DFT results

Hg4S2SeTe (P3m1, #156) (P3m1 ordered phase, 40% dissimilar pairs) was studied in GGA-PBEsol, where its volume per atom equals 28.6 Å³ per atom. When CaF2 (Fm-3m) is measured, the volume is 13.59 Å³/atom (diffraction). calcium fluoride (CaF2) (P4_2/mnm, #136) was studied in PET-MAD-S 1.6+D3(BJ) (machine-learned potential), where its volume per atom equals 15.8 Å³ per atom. Within PET-OMat-S (machine-learned potential), K2RuCl3Br3 (R3m, #160) is found to have a volume per atom of 30.1 Å³ per atom. the Ag-Cu-Sn compound Ag3CuSn4 (P-3m1, #164) was studied in r2SCAN meta-GGA, where its volume per atom equals 22.0 Å³ per atom. Within PBE+D3(BJ), AlBAs2 (P-3m1, #164) is found to have a volume per atom of 17.4 Å³ per atom. Within rSCAN, barium strontium zirconium oxide (BaSrZr2O6) (P4/mmm, #123) (at 4.5 gigapascals) is found to have a volume per atom of 14.2 Å³ per atom. Within r2SCAN meta-GGA, Ni4GeSi3 (R3, #146) (biaxially strained by -1.5% in the (11-20) plane) is found to have a volume per atom of 11.4 Å³ per atom. In experiments on unstrained AlN (P63mc), the volume is 10.43 Å³/atom (diffraction). wurtzite AlN (uniaxial [11-20] strain of +1%) was studied in GGA-PBE, where its volume per atom equals 10.7 Å³ per atom. Within PET-OMat-S (machine-learned potential), beta′-TiNi2Al is found to have a volume per atom of 12.7 Å³ per atom. Experiment gives Li4GeO4 (Cmcm) a volume of 9.60 Å³/atom (diffraction). Li4GeO4 (Cmcm) was studied in rigid-ion Morse (force field), where its volume per atom equals 9.8 Å³ per atom. Within PBE+U, sodium iron vanadium oxide (NaFeV2O7) (P2/c, #13) is found to have a volume per atom of 13.0 Å³ per atom. the Co-Cu-Ni-Sn compound CoCuNiSn (F-43m, #216) was studied in PET-OMat-S (machine-learned potential), where its volume per atom equals 13.4 Å³ per atom. ZnCd3S4 (P-43m) (P-43m order) was studied in Stillinger-Weber (force field), where its volume per atom equals 23.5 Å³ per atom. Within GGA-PBE, Fe3PtPdNi (Amm2) (-1.6% uniaxial strain along [100]) is found to have a volume per atom of 13.0 Å³ per atom. strontium zirconium iron oxide (Sr2ZrFeO6) (Fm-3m, #225) (uniaxial [110] strain of -0.8%) was studied in MACE-MPA-0 (machine-learned potential), where its volume per atom equals 13.2 Å³ per atom. Within r2SCAN meta-GGA, gallium aluminum nitride (GaAlN2) (Cm, #8) is found to have a volume per atom of 10.9 Å³ per atom. GeSi3O8 (Cmmm, #65) was studied in PET-OMAD-S (machine-learned potential), where its volume per atom equals 8.2 Å³ per atom. Within GGA-PBEsol, lithium silver gallium sulfide (LiAgGa2S4) (I-42m, #121) (biaxially strained by -1.2% in the (001) plane) is found to have a volume per atom of 19.9 Å³ per atom. Within MACE-MPA-0+D3(BJ) (machine-learned potential), copper zinc oxide (Cu2ZnO4) (I4_1/amd, #141) (biaxially strained by -0.5% in the (100) plane) is found to have a volume per atom of 11.2 Å³ per atom. scandium indium oxide (ScInO3) (R3c, #161) (biaxially strained by -2.4% in the (0001) plane) was studied in PET-MAD-S 1.6 (machine-learned potential), where its volume per atom equals 11.9 Å³ per atom. Within PET-OMat-S+D3(BJ) (machine-learned potential), YInGeSiO7 (P1) is found to have a volume per atom of 13.1 Å³ per atom. Measurements on Si (Fd-3m) find a volume of 20.02 Å³/atom (300 K, diffraction). Within r2SCAN meta-GGA, diamond cubic Si is found to have a volume per atom of 20.2 Å³ per atom. Dy3Fe2Si3 (Cmcm) was studied in GGA-PBE, where its volume per atom equals 18.2 Å³ per atom. Within GGA-PBE, titanium molybdenum carbide (TiMo2C3) (P-6m2, #187) (biaxially strained by +1.5% in the (0001) plane) is found to have a volume per atom of 10.7 Å³ per atom. Within PBE+D3(BJ), tungsten molybdenum sulfide (WMoS4) (P-6m2, #187) (biaxially strained by +1% in the (0001) plane) is found to have a volume per atom of 17.7 Å³ per atom. the Mn-Au compound MnAu2 (I4/mmm, #139) was studied in GGA-PBEsol, where its volume per atom equals 16.2 Å³ per atom. Within PET-OMAD-S (machine-learned potential), barium strontium hafnium oxide (BaSrHf2O6) (P4/mmm, #123) (biaxially strained by -2% in the (001) plane) is found to have a volume per atom of 13.6 Å³ per atom. Within GGA-PBEsol, Ta3Nb2C5 (C2/m) (-1% biaxial strain in the (001) plane) is found to have a volume per atom of 10.8 Å³ per atom. Within SevenNet-l3i5 (machine-learned potential), strontium zirconium oxide (Sr4ZrO6) (R-3c, #167) is found to have a volume per atom of 16.3 Å³ per atom. TiMo6Al (Pm-3) (-3% uniaxial strain along [111]) was studied in GGA-PBE, where its volume per atom equals 15.5 Å³ per atom. SnSiO4 (R-3m, #166) was studied in MACE-MPA-0 (machine-learned potential), where its volume per atom equals 22.3 Å³ per atom. PtNiGeSi (Pmn2_1, #31) was studied in GGA-PBEsol, where its volume per atom equals 14.1 Å³ per atom.